Task: estimate the r2SCAN+rVV10 result for O2 Te1 (Pnma).
Answer: ρ 6.24 g/cm^3, energy relative to the most stable decomposition products 69 meV per atom and atomisation energy per atom 3.79 eV/atom
In the lab, O2 Te1 (P41212) shows a cohesive energy of 3.57 eV per atom (heats of formation). In the lab, O2 Te1 (tetragonal, P41212) shows a density of 5.99 g/cm³ (298 K, X-ray density).

Task: estimate the r2SCANh result for B5 C1 Si1 (Cm).
Answer: magnetic moment per atom 0.0 μB per atom

Q: What does r2SCAN+rVV10 give for In2SbSe5 (P3m1)?
A: The magnetic moment per atom is 0.0 μB per atom.

Q: What does r²SCAN give for δ-YH2 (Fm-3m)?
A: The ΔE_f is -0.8 eV/atom.
Measurements on it find a formation enthalpy of -225 kJ/mol.

Task: estimate the r²SCAN result for the (101) surface of Cs3Li2InSn3 (Pnma).
Answer: ionisation energy 1.8 eV

Q: What does r²SCAN give for B1 Mn3 (P21/m)?
A: The maximum atomic magnetic moment μ_max is 3.22 Bohr magnetons, the μ_0M_s is 0.73 T, the unsigned degree of spin polarisation at E_F is 4 % and the E(lowest non-FM order) − E(FM) is -167 meV per magnetic atom.

Q: What does r2SCAN+U give for Ni1 O6 Ta2 (Pnnm)?
A: The ΔE_f is -2.8 eV/atom.

Q: What does r²SCAN give for Li2MgCdHfO5 (Cm)?
A: The incompressibility is 132 GPa.

Q: What does r²SCAN give for BaTi4Cu2 (P42/mnm)?
A: The volume is 20 Å³/atom.

Q: What does r2SCANh give for Li1 O4 Re1 (P63mc)?
A: The volume is 25 Å³/atom.
In the lab, Li1 O4 Re1 (P-1) shows a volume of 14.47 Å³/atom (diffraction).

Task: estimate the HSE result for Ba2OSe (Pmmn).
Answer: calculated band gap 2.9 eV

Q: What does HSE give for Be1 N2 Si1 (P-4m2)?
A: The calculated band gap is 4.7 eV.

Q: What does r2SCAN+U give for Al1 Ni1 O2 (P21/m)?
A: The modulus of rigidity is 90 GPa and the Young's modulus of elasticity is 232 GPa.

Q: What does r2SCAN+U give for Mn2 Nb2 O9 Zn2 (P-3c1)?
A: The modulus of rigidity is 52 GPa and the Young's modulus of elasticity is 139 GPa.

Q: What does HSE give for As2 Cl7 Cs1 (Pnma)?
A: The calculated band gap is 4.0 eV.

Q: What does r2SCAN+rVV10 give for Mg1 O5 Si1 Te1 (Pbcn)?
A: The ρ is 4.20 g/cm^3, the energy relative to the most stable decomposition products is 27 meV per atom and the atomisation energy per atom is 5.28 eV/atom.

Q: What does PBEsol+DMFT at 600 K with J = 0.41 eV and a fixed double counting give for Fe1 P1 Zr1 (P-62m) (j: 0.41, double counting: fixed, bands: pbesol, kelvin: 600)?
A: The DMFT magnetic-ion character of the band-edge states (lesser of the two edge values, 0 if there is no gap or a broad band defines it) is 0.00 %.

Q: What does r2SCAN+rVV10 give for Bi1 O6 Si1 V1 (P1)?
A: The magnetic moment per atom is 0.0 μB per atom.

Task: estimate the r2SCAN+rVV10 result for As14 Cs8 Mo1 S4 (C2).
Answer: volume 38 Å³/atom

Task: estimate the diffusion Monte Carlo on cohesion (with LDA's fixed nodes) result for Al1 B23 Si5 (P1).
Answer: diffusion Monte Carlo cohesive energy 5.72 eV/atom

Task: estimate the r²SCAN result for Mo1 N3 Y2 (Pnma).
Answer: ΔE_f -1.5 eV/atom

Task: estimate the r²SCAN result for Cd1 S3 Te1 (P21/c) (remark: the crystal is unstable).
Answer: energy released on O2 uptake 3.94 eV per molecule

Task: estimate the r²SCAN result for Co1 Pt3 (P-6m2).
Answer: ρ 18.47 g/cm^3, energy relative to the most stable decomposition products 77 meV per atom, atomisation energy per atom 5.50 eV/atom and DOS at the Fermi level 0.99 per eV per atom

Q: What does r²SCAN give for Ca2MoCu (Cmcm)?
A: The ρ is 3.69 g/cm^3, the energy relative to the most stable decomposition products is 95 meV per atom, the atomisation energy per atom is 3.39 eV/atom and the DOS at the Fermi level is 0.71 per eV per atom.

Task: estimate the r2SCAN+rVV10 result for Br1 H1 Mn2 Te1 (I4mm).
Answer: ΔE_f -0.5 eV/atom

Task: estimate the r2SCAN+rVV10 result for Ag2BiGeO5 (P21/c).
Answer: ΔE_f -1.0 eV/atom

Q: What does r²SCAN give for La2Pd3Pb5 (Cmc21)?
A: The modulus of rigidity is 24 GPa and the Young's modulus of elasticity is 65 GPa.

Task: estimate the r²SCAN result for H3 Tb1 (C2/m).
Answer: ρ 7.61 g/cm^3 and energy relative to the most stable decomposition products 56 meV per atom
Experiment gives H3 Tb1 (hexagonal, P-3c1) a density of 6.81 g/cm³.

Q: What does r²SCAN give for Ni2 Si1 V9 (P-3c1)?
A: The ΔE_f is -0.3 eV/atom.

Q: What does r²SCAN give for Ir1 O5 Sc2 (P1)?
A: The maximum atomic magnetic moment μ_max is 0.42 Bohr magnetons, the μ_0M_s is 0.02 T, the unsigned degree of spin polarisation at E_F is 2 % and the E(lowest non-FM order) − E(FM) is -7 meV per magnetic atom.

Task: estimate the r2SCAN+rVV10 result for Ca1 Mg1 Te2 (P3m1).
Answer: magnetic moment per atom 0.0 μB per atom

Task: estimate the HSE06+D3 result for CoThCl6 (Pnna).
Answer: maximum atomic magnetic moment μ_max 2.61 Bohr magnetons, μ_0M_s 0.00 T and E(lowest non-FM order) − E(FM) -2 meV per magnetic atom